Calculations on a (010) film of Mo₅V₆Ti (around 13 Å thick, {110} surface in the parent cubic setting, substitutional Mn on the outermost V sites) with DFT (PBEsol) yield a calculated bandgap energy of 0.00 eV. Calculations on tetragonal Al₅CuNi₄(1 1 0) (space group #123) (film thickness 8.2 Å) with hybrid DFT (HSE06) yield a calculated bandgap energy of 0.00 eV. Calculations on monoclinic AgPd₆Fe₂(0 0 1) (space group #12) (film thickness 7.6 Å) with HSE12s yield a calculated bandgap energy of 0.00 eV. With DFT (PBEsol), we obtain for orthorhombic Rh₂Ta(1 0 0) (space group #65) (film thickness 5.8 Å) a calculated bandgap energy of 0.00 eV. Calculations on orthorhombic CoSe₂(0 1 0) (film thickness 17.2 Å) with hybrid DFT (HSE06) yield a calculated bandgap energy of 0.00 eV. As measured, bulk CoSe2 (phase not stated) has a band gap of 0 eV (a metal, no gap). With DFT (r2SCAN), we obtain for MnCo2NiPt4 (space group Fmm2) a calculated bandgap energy of 0.00 eV. With DFT (r2SCAN), we obtain for monoclinic Hg₂MgSTe₂ (space group #8) a calculated bandgap energy of 0.23 eV. With HSEsol, we obtain for Sr2Ni2SnGe3 (space group Cm) a calculated bandgap energy of 0.00 eV. Calculations on rhombohedral AlIn₄N₂As₃ (space group #160) with DFT (r2SCAN) yield a calculated bandgap energy of 0.00 eV. With HISS, we obtain for MgSc5Ir4 (space group P4/mmm) a calculated bandgap energy of 0.00 eV. Calculations on rhombohedral NbTaNa₂O₆ (space group #146) with hybrid DFT (HSE06) yield a calculated bandgap energy of 4.06 eV. Calculations on HfZrCu6 (space group R-3) with r²SCAN+D3(BJ)-ATM yield a calculated bandgap energy of 0.00 eV. Calculations on the (010) surface of MgCdS2 (space group Cm) (10.2 Å film) with hybrid DFT (HSE06) yield a calculated bandgap energy of 3.41 eV. With r²SCAN+D3(BJ), we obtain for monoclinic CdVTaBr₆ (space group #8) a calculated bandgap energy of 0.00 eV. Calculations on monoclinic YSbS₃(0 1 0) (space group #11) (film thickness 8.1 Å) with HISS yield a calculated bandgap energy of 2.60 eV. With HSE12, we obtain for a (111) film of Mn₈N (≈8-Å-thick layer) a calculated bandgap energy of 0.00 eV. With HSE12, we obtain for beta-tridymite SiO2 (space group P63/mmc) a calculated bandgap energy of 7.69 eV. In experiments on SiO2 (quartz, P3121), the band gap is 9.0 eV (approximate). With SG4, we obtain for orthorhombic Ga₂Co₃Ge₂ (space group #71) a calculated bandgap energy of 0.00 eV. With hybrid DFT (HSE06), we obtain for rhombohedral Zn₂Hg₂CdTe₅(0 1 0) (space group #160) (film thickness 6.7 Å) a calculated bandgap energy of 1.92 eV. With r²SCAN+SOC, we obtain for monoclinic TiWSiGe₃(1 0 0) (space group #5) (film thickness 10.5 Å) a calculated bandgap energy of 0.00 eV. Calculations on tetragonal Ir₅Mo₄Mg(1 0 1) (space group #123) (film thickness 11.0 Å) with DFT-LDA yield a calculated bandgap energy of 0.00 eV. With hybrid DFT (HSE06), we obtain for tetragonal PuOCl (space group #129) (remark: doubtful) a calculated bandgap energy of 1.46 eV. With DFT (PBEsol), we obtain for rhombohedral V₂SrBa₂O₈ (space group #166) a calculated bandgap energy of 3.73 eV. With GW (G0W0 from PBE), we obtain for tetragonal Al₂In₃P₅ (space group #119) a calculated bandgap energy of 1.82 eV. In the lab, Al2In3P5 (alloy, P63mc) shows a band gap of 2.23 eV (nanostructure, 300 K, photoluminescence). Calculations on trigonal AlZnAu₂Mg (space group #156) with DFT (PBEsol) yield a calculated bandgap energy of 0.00 eV. With DFT (PBEsol), we obtain for tetragonal PtFe₂Ta(1 0 0) (space group #119) (film thickness 7.4 Å) a calculated bandgap energy of 0.00 eV. With hybrid DFT (HSE06), we obtain for the (11-20) surface of Sc4Ag2ZnGa (space group R-3m) (4.7 Å film) a calculated bandgap energy of 0.00 eV. With DFT (PBEsol), we obtain for a (010) film of SnRuSe (approximately 9 Å thick, indexed in the ordered unit cell, with Te on the outermost Se sites) a calculated bandgap energy of 0.00 eV. Calculations on monoclinic PbCu₂S₂Se (space group #8) with DFT (PBEsol) yield a calculated bandgap energy of 0.00 eV. With DFT (PBEsol), we obtain for monoclinic Cd₅SSeTe₃ (space group #8) a calculated bandgap energy of 0.31 eV. With HISS, we obtain for tetragonal Pd₃RuSc₄(1 1 0) (space group #123) (film thickness 9.1 Å) a calculated bandgap energy of 0.00 eV. Calculations on tetragonal Pt₂Co(1 0 0) (space group #139) (film thickness 6.7 Å) with DFT (PBEsol) yield a calculated bandgap energy of 0.00 eV.